How well do first-principles methods describe C18H12N2O4 (P-1)?

Volume: calculated: r2SCAN+rVV10 10.06 Å³/atom | expt.: 10.91 Å³/atom (295 K, diffraction)